Calculated properties

Crystal	Symmetry	Case	Method	Remark	Result	measured
beryllium hafnium telluride BeHfTe	Cmcm, orthorhombic	-	r2SCAN+rVV10	-	modulus of elasticity in shear 39 GPa; Young's modulus E 95 GPa	-
LuVO3 perovskite	-	-	r2SCAN	-	bulk modulus 205 GPa	-
thallium indium gallium telluride TlIn2GaTe4	I222, orthorhombic	-	r2SCAN+rVV10	-	average volume per atom 31.4 Å3/atom	-
calcium chromium fluoride CaCrF4	I4/mcm, tetragonal	-	r2SCAN	-	formation enthalpy -3.50 eV atom⁻¹	-
indium tin telluride In2SnTe	I-42d, tetragonal	-	r2SCANh	-	calculated E_g^dir 0.45 eV; density 5.46 g/cm3; energy relative to the most stable decomposition products -4 meV/atom	-
BaSr2MgSi2O8	P-3m1, trigonal	-	HSE06	-	electron Fermi-surface complexity factor calculated with the HSE06 hybrid functional 1; HSE06 electron effective mass along the lightest direction 0.39 m_e; largest principal electron effective mass (HSE06) 0.49 m_e; minimum same-k energy spacing from the lowest conduction band to the next near the conduction band minimum in HSE06 0.61 eV; assured N_v*K* for electrons (HSE06) 1; assured DOS mass m_d* for electrons from HSE06 0.41 m_e	-
iron cobalt phosphide FeCoP	Pnma, orthorhombic	-	r2SCAN	-	maximum on-site magnetic moment 2.15 μB; saturation magnetisation μ_0M_s 0.78 T; magnitude of the spin polarisation P at the Fermi energy 42 %; energy gain of the FM state over the most stable alternative spin configuration 33 meV per magnetic atom	-
cadmium phosphorus triselenide	R-3, rhombohedral	-	r2SCAN+rVV10	-	modulus of elasticity in shear 16 GPa; Young's modulus E 41 GPa	-
lead magnesium fluoride PbMgF6	R-3, rhombohedral	(01-12) facet	r2SCAN	-	surface energy 0.64 J/m²	-
indium titanium nitride InTi4N3	P6_3/mmc, hexagonal	-	r2SCAN	-	average volume per atom 11.8 Å3/atom	-
BaPtAs	P213	(100) surface	r2SCAN	-	vacuum work function 2.83 eV	-
zirconium tantalum carbide ZrTa2C2	R-3m, rhombohedral	(0001) facet, sites: 2	RPA, on RPBE's structures	-	CO adsorption energy E_ads calculated within the random-phase approximation (RPA) -2.17 eV	-
Ra2As2O7	P-1	-	HSE06	-	calculated E_g^dir 5.35 eV	-
α-cesium tin bromide	-	-	HSE06	-	calculated band-gap energy 0.68 eV	-
Ag(C5H5N)(SCN)	P2_12_12_1, orthorhombic	(101) facet	band alignment in G0W0 (on r2SCAN's bands)	about 1.2 eV less on a face of like energy	quasiparticle ionisation energy (IE) from G_0W_0 6.50 eV; G0W0 electron affinity of the most stable surface 1.79 eV	-
chalcopyrite ZnGeP2	I-42d	-	r2SCAN	-	density 4.17 g/cm3; energy relative to the most stable decomposition products -40 meV/atom; atomisation energy per atom 3.32 eV atom⁻¹	density = 4.18 g/cm³ (chalcopyrite, 298 K, X-ray)
cubic HfO2	Fm-3m	-	r2SCAN0	-	net magnetic moment μ 0.00 Bohr magnetons per atom	-
hafnium gallium carbide Hf3GaC2	P6_3/mmc, hexagonal	(0001) facet	r2SCAN	on the Hf side of (0001), with the saddle 0.65 eV below the gas	dissociative adsorption barrier of gas-phase H2O (r2SCAN) 0.00 eV	-
potassium silver zirconium sulfide KAgZrS3	P2_1/m, monoclinic	-	r2SCAN+rVV10	-	calculated E_g^dir 1.10 eV	-
Zn4Te3Se	P-43m, cubic	-	HSE06	-	calculated E_g^dir 2.09 eV	-
magnesium cadmium telluride Mg4CdTe5	P3m1, trigonal	-	r2SCAN+rVV10	-	modulus of elasticity in shear 13 GPa; Young's modulus E 35 GPa	-
(110)-oriented zinc-blende beryllium telluride surface	-	-	r2SCAN	-	surface energy 0.45 J/m²	-
palladium lead phosphide Pd5PbP	P4/mmm, tetragonal	(001) facet	RPA, on RPBE's structures	-	OH adsorption energy E_ads calculated within the random-phase approximation (RPA) 0.33 eV	-
erbium tungsten nitride ErWN2	Pnma, orthorhombic	-	r2SCAN	-	average volume per atom 11.7 Å3/atom	-
calcium gold arsenide Ca2Au3As	Fmmm, orthorhombic	neutral Ca vacancy defect (Vac(Ca))	r2SCAN	-	change in total cell magnetization due to one vacancy 0.00 μB	-
Pr2Ti2O5S2	I4/mmm, tetragonal	-	r2SCAN	4f levels left out	calculated band-gap energy 1.23 eV	-
Nb5W3	P4/mmm	-	r2SCAN	-	bulk modulus 219 GPa	-
rubidium gadolinium copper selenide RbGd2CuSe4	Cmcm, orthorhombic	-	r2SCAN	-	average volume per atom 26.9 Å3/atom	volume = 26.63 Å³/atom (diffraction)
intermetallic Li2TmPd2	I4/mmm, tetragonal	-	r2SCAN	-	average volume per atom 17.0 Å3/atom	-
Zr2GeAsTe2	P-4m2	-	r2SCAN+rVV10	-	elongation of the Wulff shape 1; flatness of the minimum-surface-energy crystal shape 4.851; area fraction of the dominant facet family in the Wulff shape 68 %; Wulff-averaged surface energy 0.47 J/m²; energy of formation of a 5 nm nanocrystal -0.847 eV atom⁻¹; sphericity of the Wulff shape 0.63	-
K8Li8Pb7TiF48	P312, trigonal	-	PBE0	-	calculated band-gap energy 6.71 eV	-
CaIn	Pm-3m	(110) surface, sites: 1	RPA, on RPBE's structures	-	H adsorption energy (RPA) -0.29 eV	-